L10 MnPd by r2SCAN+SOC (remark: not the ground state) => net spin moment 2.30 μ_B/atom
ordered SrCo$_{3}$Al$_{0.5}$Ga$_{1.5}$ (P$\bar{6}$m2, no. 187) by PBEsol => net spin moment 0.37 μ_B/atom
ZnMn$_{4}$S$_{2}$Te$_{3}$ (R3m, no. 160), with the lattice vectors of ZnCd$_{4}$S$_{2}$Te$_{3}$ by PBEsol => net spin moment 1.98 μ_B/atom
Ba$_{3}$Eu$_{3}$Ca$_{2}$Mg$_{4}$ (I4/mmm, no. 139) by HSE06 (remark: not the ground state) => net spin moment 1.92 μ_B/atom
Ag$_{2}$Rh$_{3}$Zn (P4/mmm, no. 123) by r2SCAN+SOC => net spin moment 0.31 μ_B/atom
CoNiHg$_{2}$ (P4/mmm, no. 123) by PBEsol+SOC (remark: not the ground state) => net spin moment 0.31 μ_B/atom
VMnAs (P4/nmm, no. 129) by r²SCAN => net spin moment 0.00 μ_B/atom
CoMoN$_{2}$ (P6$_{3}$mc, no. 186) by PBEsol => net spin moment 0.21 μ_B/atom
quaternary Heusler MnCoNiSn, biaxially strained by -1% in the (001) plane by PBEsol+SOC => net spin moment 1.22 μ_B/atom; vs experimental value: unstrained MnCoNiSn (F-43m): saturation moment per atom 1.2 μB (5 K, magnetisation isotherm to 50 kOe)
Co2FeSi (Fm-3m) by AM05 => net spin moment 1.30 μ_B/atom; vs experimental value: saturation moment per atom 1.492 μB (L2_1 Heusler, 5 K, SQUID magnetometry)
Co$_{4}$Ti$_{3}$Ni (Im$\bar{3}$m, no. 229) by r²SCAN => net spin moment 0.35 μ_B/atom
Mn$_{2}$FeZn (P4/mmm, no. 123) by WC => net spin moment 1.47 μ_B/atom
Cu4MnSe4 (I-42m), at 4 GPa by N12 => net spin moment 0.33 μ_B/atom
Fe3Si (Fm-3m), -0.8% uniaxial strain along [001] by HISS => net spin moment 2.09 μ_B/atom; vs experimental value: unstrained Fe3Si (D0_3, Fm-3m): saturation moment per atom 1.27 μB (6.5 K, bulk, prepared at 800 C)
Ca$_{2}$FeAgO$_{6}$ (R$\bar{3}$, no. 148), with the lattice vectors of Sr$_{2}$FeAgO$_{6}$ by PBEsol => net spin moment 0.34 μ_B/atom
Ba$_{2}$OsBiO$_{6}$ (R$\bar{3}$, no. 148), external pressure of 1.5 GPa by r2SCAN+rVV10 (remark: not the ground state) => net spin moment 0.30 μ_B/atom
Ba2V2Se2OF2 (I4/mmm), -0.75% uniaxial strain along [100] by PBEsol (remark: not the ground state; doubtful: two programs disagree under PBEsol) => net spin moment 0.02 μ_B/atom
BaCoCu2O4 (P4/mmm) by r²SCAN (remark: doubtful: the run may have ended in a false, metastable or unconverged electronic or spin state) => net spin moment 0.27 μ_B/atom
CuMnAs (P4/nmm, no. 129) by MS-B86bl (remark: not the ground state) => net spin moment 1.16 μ_B/atom
manganese gallium selenide (MnGa$_{2}$Se$_{4}$) (I$\bar{4}$, no. 82), biaxially strained by -3.6% in the (001) plane by B3LYP => net spin moment 0.71 μ_B/atom
BaCrF$_{6}$ (R$\bar{3}$m, no. 166), biaxially strained by +1% in the (0001) plane by r2SCAN+rVV10 => net spin moment 0.25 μ_B/atom
MgMn$_{2}$O$_{3}$ (Immm, no. 71), with the lattice vectors of MgCu$_{2}$O$_{3}$ by PBEsol+SOC => net spin moment 1.52 μ_B/atom
NbNiCo$_{4}$ (F$\bar{4}$3m, no. 216) by r²SCAN => net spin moment 1.04 μ_B/atom
MgTaCo$_{2}$ (P4/mmm, no. 123), +1.6% biaxial (001) strain at constant perpendicular cell length by PBEsol => net spin moment 0.14 μ_B/atom